{"formula": "Ag2MgTi4Zn", "sg": "R-3m", "xc": "DFT-r2SCAN", "S-wave velocity of the polycrystalline material [km/s]": 2.108, "Debye temperature from elastic constants [K]": 274.1}
{"formula": "InPSTe2", "sg": "Imm2", "case": "at 2 GPa", "xc": "DFT-r2SCAN", "near-Fermi-level density of states (DOS, window half-width ≈ 0.2 eV) [states/eV per atom]": 0.370}
{"formula": "Se2Te", "sg": "C2", "xc": "RS-DDH", "calculated direct band gap [eV]": 1.052}
{"formula": "CsS2Tm", "sg": "R-3m", "case": "biaxial ε_∥ = +1%, (0001) plane", "xc": "DFT-PBEsol", "largest atomic spin magnetic moment [Bohr magnetons]": 1.641, "avg. in-plane stress (+ = tension) [GPa]": 0.756}
{"formula": "La2NiO6Sn", "sg": "P4/mmm", "case": "at a pressure of 1.5 GPa", "xc": "LAK", "largest atomic spin magnetic moment [Bohr magnetons]": 1.702}
{"formula": "Au2CTa2", "sg": "R-3m", "xc": "DFT-r2SCAN", "V/N [Å³/atom]": 15}
{"formula": "Cl6CrMg", "sg": "R-3", "xc": "DFT-r2SCAN", "magnetization M [μB/atom]": 0.2}
{"formula": "Nb3Si2", "sg": "P4/mbm", "xc": "DFT-PBEsol", "mass density [g/cm3]": 7.127, "average nearest-neighbor distance [angstrom]": 2.528, "unit-cell parameter a [angstrom]": 6.704, "c-axis lattice parameter [angstrom]": 3.472, "first-shell ⟨d⟩ at the Nb site [angstrom]": 2.638}
{"formula": "GeO8Si2Zr", "sg": "Cm", "xc": "DFT (LDA)", "harmonic average of the effective mass of holes over crystal directions [m₀]": 2.555}
{"formula": "AgS2Sb", "sg": "Pnma", "case": "at a pressure of 3 GPa", "experimental value": "AgS2Sb (miargyrite, monoclinic, Cc) at ambient pressure: band gap 1.72 eV (powder, diffuse reflectance spectroscopy)", "xc": "GW (G0W0@PBEsol)", "calculated direct band gap [eV]": 2.009, "median photon energy of the optical transitions [eV]": 4.232}
{"formula": "Hf5NiPtTi", "sg": "Pmm2", "xc": "DFT-HSE06", "near-Fermi-level density of states (DOS, window half-width ≈ 0.2 eV) [states/eV per atom]": 0.870}
{"formula": "Mg2Cu3Ge", "sg": "P63/mmc", "xc": "WC", "E_f [eV/atom]": -0.2}
{"formula": "IrTaTi2", "sg": "P42/mmc", "xc": "PET-MAD-S 1.6 (machine-learned potential)", "E_f [eV/atom]": -0.6}
{"formula": "Nb2TaC2", "sg": "C2/c", "xc": "DFT-HSE06", "bulk elastic modulus [GPa]": 257}
{"formula": "Ca6HfS8", "sg": "Fm-3m", "case": "ε_[111] = -1.5%, uniaxial", "xc": "DFT-PBEsol", "electron effective mass [m₀]": 0.51}
{"formula": "BaIrO6Si", "sg": "P312", "case": "under +2.25% shear between [0001] and [11-20]", "xc": "DFT (LDA)", "magnetization M [μB/atom]": 0.1}